DFT results

cubic LiZrIrSn (P-43m, #215) by DFT (r2SCAN) -> volume 17.2 Å³ per atom
trigonal Pt2Ni3Sn4 (P3m1, #156) by DFT (r2SCAN) -> bulk modulus 140 GPa
Zn2SiO4 phase II, under 5 GPa by r2SCANh -> calculated smallest direct gap 4.525 eV [measured: Zn2SiO4 (willemite, R-3) at ambient pressure: band gap 5.4 eV]
hexagonal VIrSi (P-62m, #189) by DFT (r2SCAN) -> net magnetic moment 0.60 μB per atom
CoCu2 (P-3m1), +3% biaxial strain in the (0001) plane, other dimensions held by DFT (PBEsol) -> density of states within about 0.2 eV of the Fermi level 0.828 states/eV per atom, mean Fermi velocity 3.789 10⁵ m/s, spin polarisation near the Fermi level -58.95 %, largest spin moment on one atom 1.594 μB, magnetocrystalline anisotropy (positive for an easy axis) 0.020 meV/atom, magnetocrystalline anisotropy per volume (positive for an easy axis) 0.274 MJ/m³
orthorhombic HfTiMn3Ge4 (Fmm2, #42) by DFT (PBEsol) -> net magnetic moment 0.54 μB per atom
monoclinic CsPH (C2/m, #12) by PBEsol+D3(BJ) (remark: doubtful: it includes the strain energy of another functional's geometry) -> formation energy -0.35 eV per atom
tetragonal Ba2GaNbO6 (P4/mmm, #123) by GW (G0W0 from PBEsol) -> calculated smallest direct gap 2.743 eV
rhombohedral La2SnCl2 (R-3m, #166) by HSE06+D3 -> volume 33.3 Å³ per atom
hexagonal HgP2 (P63/mmc, #194), (0001) biaxial strain, ε = +1% by HSE06+D3 -> calculated smallest direct gap 0.683 eV, energy relative to the unstrained cell 1.774 meV/atom, mean in-plane stress, positive in tension 1.317 GPa
monoclinic CoRu5Sn6 (C2/m, #12) by DFT (r2SCAN) -> longitudinal speed of sound in a polycrystal 4.970 km/s, transverse speed of sound in a polycrystal 2.558 km/s, elastic Debye temperature 317.4 K
trigonal Hf2SnSSe5 (P3m1, #156), (0001) biaxial strain, ε = -1% by HSE06+D3 -> mean electron effective mass 0.41 electron masses
La2Zn5Sn3 (P-4m2) by hybrid DFT (HSE06) -> calculated band gap 0.00 eV
monoclinic VPtS3Se (Pm, #6) by hybrid DFT (HSE06) -> net magnetic moment 0.17 μB per atom
tetragonal NdTeF (P4/nmm, #129) by PBEsol+SOC -> net magnetic moment 1.02 μB per atom
tetragonal AgMnAuAsTe4 (I-4, #82) by DFT (r2SCAN) -> formation energy -0.11 eV per atom
triclinic CoNiV4Se8 (P-1, #2), under 15 GPa by DFT (r2SCAN) -> longest distance from Ni to its first shell of neighbours 2.412 Å, change in volume -11.30 %
monoclinic C6H14N4O6 (P21/c, #14), under biaxial strain of +4.5% in the (100) plane, other dimensions fixed by r2SCAN+D3(BJ) (remark: doubtful) -> hole mass (harmonic mean over directions) 7.038 m_e
monoclinic CsNaZn3O4 (Cm, #8) by DFT (r2SCAN) -> mean distance from the Cs site to its 2 nearest neighbours 2.969 Å
cubic BaBiO3 (Pm-3m, #221), under 6 GPa by hybrid DFT (HSE06) -> calculated band gap 0.00 eV
C10H12O8 (P-1), at 6 GPa by r2SCAN+D3(BJ) -> lowest optical phonon at the zone centre (negative if imaginary) 88.76 cm⁻¹
PbHgTe2 (C2/m) by r2SCAN-L (remark: doubtful: it includes the strain energy of another functional's geometry) -> formation energy -0.23 eV per atom
monoclinic NbTe2 (C2/m, #12), +1.5% uniaxial deformation along [010] by DFT (PBEsol) -> volume 25.4 Å³ per atom [measured: unstrained NbTe2 (C2/m): volume 26.20 Å³/atom (diffraction)]
tetragonal Cs2MnF4 (I4/mmm, #139) by DFT (LDA) (remark: not the ground state; doubtful) -> mean electron effective mass 2.35 electron masses
monoclinic PtV2S6 (C2/m, #12) by r2SCAN+D3(BJ) -> density of states within about 0.2 eV of the Fermi level 0.168 states/eV per atom
Pd3NiAu2 (P4/mmm) by EAM (force field) -> shear modulus (Hill average) 39.34 GPa, Young's modulus (Hill average) 109.6 GPa, elastic constant C11 234.0 GPa, elastic constant C12 124.0 GPa, elastic constant C13 157.2 GPa, elastic constant C33 186.9 GPa
trigonal CdB2C8N8 (P-3m1, #164) by PET-MAD-S 1.6+D3(BJ) (machine-learned potential) -> volume 16.4 Å³ per atom
orthorhombic Mn3Fe3Ga2 (Pmmm, #47) by DFT (r2SCAN) (remark: doubtful: the average over energy may be far from the value at the Fermi level itself, and can even change the other way) -> density of states within about 0.2 eV of the Fermi level 0.654 states/eV per atom
rhombohedral CsNdO2 (R-3m, #166) by SevenNet-l3i5 (machine-learned potential) -> elastic constant C44 20.37 GPa, Poisson's ratio (Hill average) 0.286, longitudinal speed of sound in a polycrystal 4.366 km/s, transverse speed of sound in a polycrystal 2.389 km/s, elastic Debye temperature 288.8 K
tetragonal MgIn2Se4 (P-42m, #111) by PET-OMat-S (machine-learned potential) -> shear modulus (Hill average) 14.51 GPa, Young's modulus (Hill average) 37.26 GPa, elastic constant C11 41.88 GPa, elastic constant C12 27.45 GPa, elastic constant C13 21.03 GPa, elastic constant C33 37.36 GPa
tetragonal Au2Cu3 (I4/mmm, #139) by DFT (r2SCAN) -> density of states within about 0.2 eV of the Fermi level 0.277 states/eV per atom
tetragonal ordered In0.8Ga0.2N (I-4, #82) by PET-OMat-S (machine-learned potential) -> formation energy -0.06 eV per atom